{"formula": "triclinic Rb3CsH4Se4", "sg": "P1", "xc": "DD-RSH-CAM", "calculated smallest direct gap [eV]": 5.211}
{"formula": "orthorhombic CuIrHf", "sg": "Cmcm", "case": "biaxial ε_∥ = -1.5%, (010) plane", "xc": "PET-MAD-S 1.6 (machine-learned potential)", "remark": "without LO-TO splitting", "highest zone-center phonon [cm-1]": 249}
{"formula": "SrRuTeO6", "sg": "P312", "xc": "GGA-PBEsol", "shear modulus (Hill average) [GPa]": 44.58, "Young's modulus (Hill average) [GPa]": 116.5, "elastic constant C11 [GPa]": 217.8, "elastic constant C12 [GPa]": 113.8, "elastic constant C13 [GPa]": 56.63, "elastic constant C33 [GPa]": 105.6}
{"formula": "orthorhombic CuK2I", "sg": "Cmcm", "xc": "B3LYP", "volume [Å³/atom]": 43.7}
{"formula": "orthorhombic ordered Ta1.5Nb1.5Ir", "sg": "Pmm2", "xc": "optB88-vdW", "remark": "doubtful: it includes the strain energy of another functional's geometry", "formation energy [eV/atom]": -0.46}
{"formula": "LaAgSi", "sg": "I41md", "xc": "MACE-MPA-0 (machine-learned potential)", "formation energy [eV/atom]": -0.54}
{"formula": "Y3As2", "sg": "R-3m", "xc": "LDA", "density of states within about 0.2 eV of the Fermi level [states/eV per atom]": 0.833}
{"formula": "tetragonal Sn2Hf", "sg": "I4/mcm", "xc": "GGA-PBEsol", "lowest optical phonon at the zone centre (negative if imaginary) [cm⁻¹]": 54.12}
{"formula": "MgHfAu4Zn2", "sg": "P4/mmm", "xc": "GGA-PBEsol", "remark": "without LO-TO splitting", "highest zone-center phonon [cm-1]": 245}
{"formula": "tetragonal Pt2RhSc", "sg": "P4/mmm", "xc": "GGA-PBEsol", "density of states within about 0.2 eV of the Fermi level [states/eV per atom]": 0.808, "mean Fermi velocity [10⁵ m/s]": 4.346, "shear modulus (Hill average) [GPa]": 116.3, "Young's modulus (Hill average) [GPa]": 297.3, "elastic constant C11 [GPa]": 335.0, "elastic constant C12 [GPa]": 170.1}
{"formula": "beta-W", "case": "+0.5% [110] uniaxial strain", "xc": "optB88-vdW", "density of states within about 0.2 eV of the Fermi level [states/eV per atom]": 0.319}
{"formula": "tetragonal FeMnYSi2", "sg": "I-4m2", "xc": "GGA-PBEsol", "lattice constant a [Å]": 3.844, "lattice constant c [Å]": 10.05, "density [g/cm³]": 5.722, "mean distance to the nearest neighbour [Å]": 2.442, "mean distance from Y to its 16 nearest neighbours [Å]": 3.075}
{"formula": "monoclinic Ca2Ge4AsP3", "sg": "Pm", "case": "[010], [001] shear strain component = +2.25%", "xc": "r2SCAN+rVV10", "mean distance to the nearest neighbour [Å]": 2.570, "shortest distance from Ca to its first shell of neighbours [Å]": 2.853, "longest distance from Ca to its first shell of neighbours [Å]": 2.979}
{"formula": "tetragonal CuKCl2", "sg": "I-42d", "case": "biaxial ε_∥ = -1.5%, (001) plane", "xc": "r2SCAN+D4", "lowest optical phonon at the zone centre (negative if imaginary) [cm⁻¹]": 46.41, "mean electronic relative permittivity": 3.162, "long-wavelength refractive index (mean over directions)": 1.778}
{"formula": "HfCuAl2", "sg": "P4/mmm", "xc": "optB88-vdW", "volume [Å³/atom]": 16.2}
{"formula": "cubic Na3TeF", "sg": "Pm-3m", "case": "+1.2% [111] uniaxial strain", "xc": "r2SCAN+D4", "lowest optical phonon at the zone centre (negative if imaginary) [cm⁻¹]": 108.7, "mean electronic relative permittivity": 3.711, "long-wavelength refractive index (mean over directions)": 1.926, "birefringence (extraordinary less ordinary index)": 0.009}
{"formula": "rhombohedral ordered In0.5Ga0.5N", "sg": "R-3m", "case": "biaxial ε_∥ = +1.6%, (10-10) plane", "xc": "LAK", "volume [Å³/atom]": 11.5}
{"formula": "tetragonal MnLiCsTe2", "sg": "I-4m2", "xc": "LAK", "remark": "not the ground state", "electron effective mass [m_e]": 1.03}
{"formula": "trigonal Ba3Se2Te", "sg": "P-3m1", "xc": "GGA-PBEsol", "bulk modulus [GPa]": 37}
{"formula": "vacancy-ordered double perovskite Cs2PtCl6", "sg": "Fm-3m", "case": "at 2 GPa", "xc": "GGA-PBEsol", "volume [Å³/atom]": 26.1, "lab value": "Cs2PtCl6 (Fm-3m) at ambient pressure: volume = 29.41 Å³/atom (diffraction)"}
{"formula": "tetragonal Ru2MoZr3", "sg": "P4/mmm", "xc": "GGA-PBEsol", "formation energy [eV/atom]": -0.41}
{"formula": "Na2CdSnCl6", "sg": "R3", "xc": "r2SCANh", "calculated smallest direct gap [eV]": 4.065}
{"formula": "C5Ge2Si3", "sg": "Imm2", "xc": "r²SCAN", "remark": "doubtful", "lattice constant c [Å]": 30.41}
{"formula": "Mg3Nb2O8", "sg": "R-3m", "xc": "GGA-PBEsol", "elastic constant C33 [GPa]": 218.6, "elastic constant C44 [GPa]": 51.81, "Poisson's ratio (Hill average)": 0.291, "longitudinal speed of sound in a polycrystal [km/s]": 6.783, "transverse speed of sound in a polycrystal [km/s]": 3.684, "elastic Debye temperature [K]": 535.4}